DFT results

Within PBE, AgBiI4 (Imma) is found to have a computed E_gap of 0.99 eV. When AgBiI4 (rudorffite, hexagonal setting, R-3m) is measured, the band gap is 1.72 eV (powder, UV-vis diffuse reflectance). Within PBEsol, a (110) slab of B3 aluminium phosphide (9.7 Å thick) is found to have a computed minimum direct band gap of 1.229 eV. As measured, bulk AlP (F-43m) has a smallest direct gap of 3.6 eV (298 K, at zone centre). A (11-20) slab of Ge3SiSn2 (P3m1, no. 156) (d_slab = 8.4 Å, hydrogen termination) was studied in PBEsol, where its computed minimum direct band gap equals 1.100 eV. A N_{O} center (site 1 of 4) in GeO4Si (P21, no. 4) (1 out of 16) was studied in PBE0@PBE (remark: doubtful), where its computed widest DOS gap near the Fermi level EF equals 3.848 eV.